Calculated properties

formula & space group & case & method & remark & result & measured \\
\hline
cubic Pd2AgRu & Fm-3m & - & DFT-PBEsol & - & density of states within about 0.2 eV of the Fermi level 1.050 states/eV per atom; mean Fermi velocity 2.250 10⁵ m/s; spin polarisation near the Fermi level -35.24 %; largest spin moment on one atom 1.821 μB & - \\
VNF & Cmmm & - & DFT-PBE & not the ground state & density of states within about 0.2 eV of the Fermi level 0.344 states/eV per atom; spin polarisation near the Fermi level 98.85 %; largest spin moment on one atom 1.424 μB & - \\
Mg2Si & Fm-3m & - & GW (G₀W₀@PBE) & - & computed smallest direct gap 2.442 eV & smallest direct gap = 2.27 eV (antifluorite, E0 transition at k = 0, tentative assignment, electroreflectance) \\
rhombohedral YAlO3 (yttrium monoaluminate) & R-3c & - & DFT (r2SCAN) & - & formation energy -3.62 eV per atom & YAlO3 (perovskite, Pnma): formation enthalpy = -1813.4 kJ/mol (298 K) \\
orthorhombic Si3GeSn2 & Imm2 & -1% uniaxial strain along [010] & DFT (LDA) & - & computed band gap 0.20 eV & - \\
trigonal In4TeSeS2 & P3m1 & P3m1 order with 0% unlike pairs & PBE+D3(BJ) & - & energy relative to the P3m1 order with 25% unlike pairs -1.633 meV/atom & - \\
SnSe2 & - & sheet & DFT-PBE & - & lowest optical phonon at the zone centre (negative if imaginary) 104.2 cm⁻¹ & - \\
tetragonal Pb2HfZrO6 & I4mm & +1% biaxial strain in the (110) plane & DFT (r2SCAN) & doubtful & hole mass (harmonic mean over directions) 0.600 m_e & - \\
rhombohedral Co3NiAl4 & R3 & - & DFT-PBE & - & lattice constant a 6.514 Å; lattice constant c 7.955 Å; density 5.852 g/cm³; mean distance to the nearest neighbour 2.394 Å; shortest distance from Co to its first shell of neighbours 2.385 Å; longest distance from Co to its first shell of neighbours 2.895 Å & - \\
tetragonal CoNiSi4 & P4/mmm & +1% uniaxial strain along [001] & PET-OMat-S (machine-learned potential) & - & volume 13.0 Å³ per atom & - \\
tetragonal HfSiO4 (hafnium orthosilicate) & I-4m2 & +1.5% biaxial strain in the (001) plane & SevenNet-l3i5 (machine-learned potential) & - & energy relative to the unstrained cell 4.489 meV/atom; mean in-plane stress, positive in tension 4.104 GPa & - \\
Sr3SnSe & P3m1 & - & MACE-MPA-0 (machine-learned potential) & - & volume 39.7 Å³ per atom & - \\
monoclinic ordered Ga0.125Al0.875P & Pm & +2% uniaxial strain along [010] & DFT-PBEsol & - & hole mass (harmonic mean over directions) 0.419 m_e; energy relative to the unstrained cell 3.073 meV/atom; uniaxial stress, positive in tension 2.395 GPa & - \\
TaNbSi2 & R-3m & at 8 GPa & DFT (r2SCAN) & - & change in volume -4.441 % & - \\
monoclinic Tl2Y2S3O & Pm & -1% biaxial strain in the (001) plane & PET-MAD-S 1.6 (machine-learned potential) & - & volume 24.4 Å³ per atom & - \\
trigonal elemental selenium & - & - & PBE+D3 & - & volume 25.6 Å³ per atom & volume = 27.10 Å³/atom (diffraction) \\